First-principles data

Experiment gives unstrained LiNbO3 (R3c) a Poisson's ratio of 0.25, a longitudinal speed of sound of 6.57 km/s (acoustic velocity for backward Brillouin scattering), a transverse speed of sound of 3600 m/s (single crystal, quasi-shear wave, about 5 deg from Z axis in Y-Z plane) and a Debye temperature of 569.2 K (293 K, from elastic constants, Hill average from single-crystal elastic constants, resonance). At the r2SCAN meta-GGA level, LiNbO3 [R-3c] (on the lattice of LiUO3) shows a C$_{33}$ of 204.5 GPa, a C$_{44}$ of 97.97 GPa, a Poisson's ratio from the Hill-averaged bulk and shear moduli of 0.024, a polycrystalline longitudinal sound velocity of 6.389 km s⁻¹, a polycrystalline shear wave velocity of 4.461 km s⁻¹ and an elastic Debye temperature θ$_D$ of 616.2 K. Experiment gives CO2 (Pa-3) a Poisson's ratio of 0.26 (80 K). At the rVV10 level, carbon dioxide [P4$_2$/mnm] shows a C$_{33}$ of 15.20 GPa, a C$_{44}$ of 8.33 GPa and a Poisson's ratio from the Hill-averaged bulk and shear moduli of 0.301. At the GGA-PBEsol level, Ag$_3$Pt$_2$ [I4/mmm] shows a C$_{33}$ of 204.9 GPa, a C$_{44}$ of 63.41 GPa, a Poisson's ratio from the Hill-averaged bulk and shear moduli of 0.376, a polycrystalline longitudinal sound velocity of 3.985 km s⁻¹, a polycrystalline shear wave velocity of 1.775 km s⁻¹ and an elastic Debye temperature θ$_D$ of 237.4 K. At the GGA-PBEsol level, Ti$_2$W$_3$Ta$_2$ [R$\bar{3}$m] shows a C$_{33}$ of 321.3 GPa, a C$_{44}$ of 63.12 GPa, a Poisson's ratio from the Hill-averaged bulk and shear moduli of 0.356, a polycrystalline longitudinal sound velocity of 4.597 km s⁻¹, a polycrystalline shear wave velocity of 2.173 km s⁻¹ and an elastic Debye temperature θ$_D$ of 288.0 K. According to GGA-PBEsol, magnesium gallium selenide [P$\bar{4}$2m] has a C$_{33}$ of 50.68 GPa, a C$_{44}$ of 21.99 GPa, a Poisson's ratio from the Hill-averaged bulk and shear moduli of 0.292, a polycrystalline longitudinal sound velocity of 3.816 km s⁻¹, a polycrystalline shear wave velocity of 2.069 km s⁻¹ and an elastic Debye temperature θ$_D$ of 235.6 K. At the GGA-PBEsol level, Hf2AuNiCu2In2 [P-4m2] shows a C$_{33}$ of 175.3 GPa, a C$_{44}$ of 84.38 GPa, a Poisson's ratio from the Hill-averaged bulk and shear moduli of 0.348, a polycrystalline longitudinal sound velocity of 4.168 km s⁻¹, a polycrystalline shear wave velocity of 2.014 km s⁻¹ and an elastic Debye temperature θ$_D$ of 265.7 K. According to BEEF-vdW, AlGaCo [P4$_2$/mmc] has a C$_{33}$ of 290.6 GPa, a C$_{44}$ of 59.44 GPa, a Poisson's ratio from the Hill-averaged bulk and shear moduli of 0.255, a polycrystalline longitudinal sound velocity of 6.054 km s⁻¹, a polycrystalline shear wave velocity of 3.473 km s⁻¹ and an elastic Debye temperature θ$_D$ of 464.4 K. As measured, unstrained ZrN (Fm-3m) has a Poisson's ratio of 0.26 and a Debye temperature of 515 K (calorimetric). At the GGA-PBEsol level, zirconium(III) nitride [P$\bar{6}$2m] (in the unit cell of ZrO) shows a C$_{33}$ of 456.2 GPa, a C$_{44}$ of 127.6 GPa, a Poisson's ratio from the Hill-averaged bulk and shear moduli of 0.329, a polycrystalline longitudinal sound velocity of 7.147 km s⁻¹, a polycrystalline shear wave velocity of 3.611 km s⁻¹ and an elastic Debye temperature θ$_D$ of 517.9 K. In the lab, CdSe (P63mc) shows a Poisson's ratio of 0.38 (polycrystal, 295 K, from pulse-echo speeds of sound), a longitudinal speed of sound of 3.86 km/s (300 K) and a Debye temperature of 182 K. In the lab, CdSe (hexagonal, class 6mm, P63mc) shows a transverse speed of sound of 1540 m/s, or 1.54 km/s (piezoelectrically stiffened shear mode v4D). According to r2SCAN meta-GGA, cadmium(II) selenide [P6$_3$/mmc] has a C$_{33}$ of 123.6 GPa, a C$_{44}$ of 6.32 GPa, a Poisson's ratio from the Hill-averaged bulk and shear moduli of 0.409, a polycrystalline longitudinal sound velocity of 3.591 km s⁻¹, a polycrystalline shear wave velocity of 1.407 km s⁻¹ and an elastic Debye temperature θ$_D$ of 166.4 K. At the rev-vdW-DF2 level, RhSeBr [P3m1] shows a C$_{33}$ of 29.55 GPa, a C$_{44}$ of 10.44 GPa and a Poisson's ratio from the Hill-averaged bulk and shear moduli of 0.281. At the GGA-PBEsol level, Ti3HfCN3 [P4/mmm] shows a C$_{33}$ of 551.5 GPa, a C$_{44}$ of 171.6 GPa, a Poisson's ratio from the Hill-averaged bulk and shear moduli of 0.218, a polycrystalline longitudinal sound velocity of 8.371 km s⁻¹, a polycrystalline shear wave velocity of 5.026 km s⁻¹ and an elastic Debye temperature θ$_D$ of 766.4 K. According to r2SCAN meta-GGA, ScAl$_3$O$_6$ [R$\bar{3}$] has a C$_{33}$ of 318.7 GPa, a C$_{44}$ of 118.4 GPa, a Poisson's ratio from the Hill-averaged bulk and shear moduli of 0.326, a polycrystalline longitudinal sound velocity of 9.358 km s⁻¹, a polycrystalline shear wave velocity of 4.754 km s⁻¹ and an elastic Debye temperature θ$_D$ of 744.6 K. At the r2SCAN meta-GGA level, Ga$_2$PAs [R$\bar{3}$m] shows a C$_{33}$ of 179.7 GPa, a C$_{44}$ of 44.81 GPa, a Poisson's ratio from the Hill-averaged bulk and shear moduli of 0.221, a Vickers hardness (empirical model) of 7.635 GPa, a polycrystalline longitudinal sound velocity of 5.482 km s⁻¹ and a polycrystalline shear wave velocity of 3.282 km s⁻¹. According to BLYP+D3(BJ), NaRb$_2$P [P6$_3$/mmc] has a C$_{33}$ of 27.06 GPa, a C$_{44}$ of 11.33 GPa, a Poisson's ratio from the Hill-averaged bulk and shear moduli of 0.242, a polycrystalline longitudinal sound velocity of 3.357 km s⁻¹, a polycrystalline shear wave velocity of 1.958 km s⁻¹ and an elastic Debye temperature θ$_D$ of 203.8 K. According to PBEsol0, GaY$_2$Sc$_2$N$_5$ [R$\bar{3}$m] (in the unit cell of Sc$_2$In$_2$GaN$_5$) has a C$_{33}$ of 492.1 GPa, a C$_{44}$ of 161.4 GPa, a Poisson's ratio from the Hill-averaged bulk and shear moduli of 0.267, a polycrystalline longitudinal sound velocity of 8.832 km s⁻¹, a polycrystalline shear wave velocity of 4.981 km s⁻¹ and an elastic Debye temperature θ$_D$ of 739.2 K. According to GGA-PBEsol, Ti2In3 [P4/m] has a C$_{33}$ of 148.5 GPa, a C$_{44}$ of 72.48 GPa, a Poisson's ratio from the Hill-averaged bulk and shear moduli of 0.265, a polycrystalline longitudinal sound velocity of 4.757 km s⁻¹, a polycrystalline shear wave velocity of 2.692 km s⁻¹ and an elastic Debye temperature θ$_D$ of 332.6 K. According to GGA-PBEsol, NiPtZr$_3$Hf$_3$ [R3] has a C$_{33}$ of 149.2 GPa, a C$_{44}$ of 46.10 GPa, a Poisson's ratio from the Hill-averaged bulk and shear moduli of 0.419, a polycrystalline longitudinal sound velocity of 3.775 km s⁻¹, a polycrystalline shear wave velocity of 1.406 km s⁻¹ and an elastic Debye temperature θ$_D$ of 178.2 K. At the r2SCAN meta-GGA level, Mg$_3$BeS$_2$Se$_2$ [R3m] shows a C$_{33}$ of 118.9 GPa, a C$_{44}$ of 17.32 GPa, a Poisson's ratio from the Hill-averaged bulk and shear moduli of 0.336, a polycrystalline longitudinal sound velocity of 5.630 km s⁻¹, a polycrystalline shear wave velocity of 2.800 km s⁻¹ and an elastic Debye temperature θ$_D$ of 333.2 K. According to r2SCAN meta-GGA, AlNi$_2$AgTe$_4$ [I$\bar{4}$2m] has a C$_{33}$ of 68.01 GPa, a C$_{44}$ of 15.62 GPa, a Poisson's ratio from the Hill-averaged bulk and shear moduli of 0.405, a polycrystalline longitudinal sound velocity of 3.589 km s⁻¹, a polycrystalline shear wave velocity of 1.435 km s⁻¹ and an elastic Debye temperature θ$_D$ of 162.4 K. At the GGA-PBEsol level, Al$_5$PdY [P4/mmm] shows a C$_{33}$ of 195.8 GPa, a C$_{44}$ of 59.19 GPa, a Poisson's ratio from the Hill-averaged bulk and shear moduli of 0.227, a polycrystalline longitudinal sound velocity of 6.450 km s⁻¹, a polycrystalline shear wave velocity of 3.832 km s⁻¹ and an elastic Debye temperature θ$_D$ of 482.2 K. At the GGA-PBEsol level, Au8Li [I4/mmm] shows a C$_{33}$ of 172.6 GPa, a C$_{44}$ of 37.58 GPa, a Poisson's ratio from the Hill-averaged bulk and shear moduli of 0.416, a polycrystalline longitudinal sound velocity of 3.290 km s⁻¹, a polycrystalline shear wave velocity of 1.247 km s⁻¹ and an elastic Debye temperature θ$_D$ of 165.3 K. According to r2SCAN meta-GGA, Nb$_4$C$_3$P [R$\bar{3}$m] has a C$_{33}$ of 418.3 GPa, a C$_{44}$ of 135.9 GPa, a Poisson's ratio from the Hill-averaged bulk and shear moduli of 0.268, a polycrystalline longitudinal sound velocity of 7.853 km s⁻¹, a polycrystalline shear wave velocity of 4.419 km s⁻¹ and an elastic Debye temperature θ$_D$ of 630.7 K. According to GGA-PBEsol, Sn$_4$Fe [P4/mcc] has a C$_{33}$ of 113.8 GPa, a C$_{44}$ of 33.62 GPa, a Poisson's ratio from the Hill-averaged bulk and shear moduli of 0.302, a polycrystalline longitudinal sound velocity of 3.694 km s⁻¹, a polycrystalline shear wave velocity of 1.966 km s⁻¹ and an elastic Debye temperature θ$_D$ of 233.5 K. According to rev-vdW-DF2, TaWS4 [P-6m2] has a C$_{33}$ of 64.87 GPa, a C$_{44}$ of 13.03 GPa and a Poisson's ratio from the Hill-averaged bulk and shear moduli of 0.252. According to HSE06 hybrid DFT, TiMoV$_2$N$_4$ [P$\bar{6}$m2] has a C$_{33}$ of 820.0 GPa, a C$_{44}$ of 243.2 GPa, a Poisson's ratio from the Hill-averaged bulk and shear moduli of 0.242, a polycrystalline longitudinal sound velocity of 9.644 km s⁻¹, a polycrystalline shear wave velocity of 5.627 km s⁻¹ and an elastic Debye temperature θ$_D$ of 891.6 K. According to r2SCAN meta-GGA, NiTa$_2$Si$_2$ [P4/mbm] has a C$_{33}$ of 298.9 GPa, a C$_{44}$ of 154.3 GPa, a Poisson's ratio from the Hill-averaged bulk and shear moduli of 0.294, a polycrystalline longitudinal sound velocity of 5.652 km s⁻¹, a polycrystalline shear wave velocity of 3.054 km s⁻¹ and an elastic Debye temperature θ$_D$ of 419.4 K. At the GGA-PBEsol level, RhCoZrMg [P$\bar{4}$2m] (in the unit cell of MgZrRuRh) shows a C$_{33}$ of 193.8 GPa, a C$_{44}$ of 61.31 GPa, a Poisson's ratio from the Hill-averaged bulk and shear moduli of 0.296, a polycrystalline longitudinal sound velocity of 5.228 km s⁻¹, a polycrystalline shear wave velocity of 2.814 km s⁻¹ and an elastic Debye temperature θ$_D$ of 372.9 K. At the r2SCAN meta-GGA level, Zr$_2$Ti$_2$O [P4/mmm] shows a C$_{33}$ of 215.1 GPa, a C$_{44}$ of 80.18 GPa, a Poisson's ratio from the Hill-averaged bulk and shear moduli of 0.281, a polycrystalline longitudinal sound velocity of 6.415 km s⁻¹, a polycrystalline shear wave velocity of 3.538 km s⁻¹ and an elastic Debye temperature θ$_D$ of 459.3 K. According to GGA-PBEsol, SnZr$_2$ [P6$_3$/mmc] has a C$_{33}$ of 242.7 GPa, a C$_{44}$ of 48.24 GPa, a Poisson's ratio from the Hill-averaged bulk and shear moduli of 0.284, a polycrystalline longitudinal sound velocity of 5.008 km s⁻¹, a polycrystalline shear wave velocity of 2.752 km s⁻¹ and an elastic Debye temperature θ$_D$ of 328.9 K. According to HSE06 hybrid DFT, Zn$_2$Ir$_2$VTiMg$_2$ [P$\bar{4}$m2] has a C$_{33}$ of 193.7 GPa, a C$_{44}$ of 53.87 GPa, a Poisson's ratio from the Hill-averaged bulk and shear moduli of 0.379, a polycrystalline longitudinal sound velocity of 4.739 km s⁻¹, a polycrystalline shear wave velocity of 2.096 km s⁻¹ and an elastic Debye temperature θ$_D$ of 287.7 K. When Y2O3 (Ia-3) is measured, the Poisson's ratio is 0.298 (293 K), the longitudinal speed of sound is 6.88 km/s (at room temperature, by a pulse-echo method, on a polycrystal) and the Debye temperature is 451 K. When Y2O3 (cubic, Ia-3) is measured, the transverse speed of sound is 3.609 km/s (polycrystal, 298 K, resonance). At the HSE06 hybrid DFT level, A-type yttrium sesquioxide [P$\bar{3}$m1] shows a C$_{33}$ of 184.7 GPa, a C$_{44}$ of 86.69 GPa, a Poisson's ratio from the Hill-averaged bulk and shear moduli of 0.352, a polycrystalline longitudinal sound velocity of 6.250 km s⁻¹, a polycrystalline shear wave velocity of 2.987 km s⁻¹ and an elastic Debye temperature θ$_D$ of 420.5 K. At the BEEF-vdW level, ZrCaSeO$_6$ [P312] shows a C$_{33}$ of 105.0 GPa, a C$_{44}$ of 33.85 GPa, a Poisson's ratio from the Hill-averaged bulk and shear moduli of 0.295, a polycrystalline longitudinal sound velocity of 6.038 km s⁻¹, a polycrystalline shear wave velocity of 3.257 km s⁻¹ and an elastic Debye temperature θ$_D$ of 454.8 K.